DFT results

Q: What does r2SCAN+rVV10 give for cubic perovskite VRbF₃?
A: The ΔH_f is -3.14 eV per atom.

Q: What does r2SCAN+U give for sarcopside Fe₃P₂O₈ (P2₁/c)?
A: The ΔH_f is -2.16 eV per atom.

Task: estimate the r2SCAN meta-GGA result for Ba2RuO3(BO3) (P-421m).
Answer: ΔH_f -2.36 eV per atom

Task: estimate the r2SCANh result for cubic TiSrO₃.
Answer: ΔH_f -3.48 eV per atom
In experiments on it, the formation enthalpy is -3.46 eV/atom.

Q: What does r2SCAN meta-GGA give for Ba₂P₂S₆ (P2₁/c)?
A: The ΔH_f is -1.39 eV per atom.

Q: What does r2SCAN meta-GGA give for Zn₄CuLa₂ (P4/nmm)?
A: The ΔH_f is -0.23 eV per atom.

Task: estimate the DFT (PBEsol) result for CaRuGe (P4/nmm).
Answer: ΔH_f -0.55 eV per atom

Q: What does r2SCAN+rVV10 give for CI₄ (I-42m)?
A: The ΔH_f is 0.55 eV per atom.

Q: What does HSEsol give for K2Hg6S7 (P-421m)?
A: The ΔH_f is -0.52 eV per atom.

Task: estimate the r2SCAN+U result for V₂MgO₆ (C2).
Answer: ΔH_f -2.47 eV per atom
Measurements on V2MgO6 (C2/m) find a formation enthalpy of -2200 kJ/mol (298 K, Kubaschewski's thermochemical tables).

Q: What does r2SCAN meta-GGA give for Gd2NH2F (P-3m1)?
A: The ΔH_f is -1.76 eV per atom.

Q: What does r2SCAN+rVV10 give for SnMn₂S₄ (Cmmm)?
A: The ΔH_f is -0.85 eV per atom.

Q: What does r2SCAN meta-GGA give for LaPt4Cd (Cmmm)?
A: The ΔH_f is -0.81 eV per atom.

Q: What does r2SCAN+rVV10 give for HgCuSeCl (Pbam)?
A: The ΔH_f is -0.48 eV per atom.

Q: What does DFT (PBE) give for Na₃Sb (Cmcm)?
A: The ΔH_f is -0.35 eV per atom.
When Na3Sb (P63/mmc) is measured, the formation enthalpy is -197.5 kJ/mol (298 K).

Task: estimate the DFT (PBE) result for InY₂ (Pnma).
Answer: ΔH_f -0.40 eV per atom

Q: What does DFT (PBE) give for Rh₃VNb₄ (P-4m2)?
A: The ΔH_f is -0.28 eV per atom.

Q: What does r2SCAN meta-GGA give for OsAsTe (P2₁/c)?
A: The ΔH_f is -0.21 eV per atom.

Task: estimate the r2SCAN meta-GGA result for Rb2NaMoF6 (Fm-3m).
Answer: ΔH_f -2.95 eV per atom

Q: What does DFT (PBE) give for IrCo₄MnTa₂ (P4/mmm)?
A: The ΔH_f is -0.27 eV per atom.

Q: What does HSE06 hybrid DFT give for BeInAlTe4 (I-4)?
A: The ΔH_f is -0.51 eV per atom.

Q: What does r2SCAN meta-GGA give for Li6Cd3As4 (P-42m)?
A: The ΔH_f is -0.51 eV per atom.

Task: estimate the r2SCAN meta-GGA result for OsCrSr₂O₆ (I4/m).
Answer: ΔH_f -2.43 eV per atom

Task: estimate the r2SCAN+D4 result for RhBiTe (P2₁3).
Answer: ΔH_f -0.43 eV per atom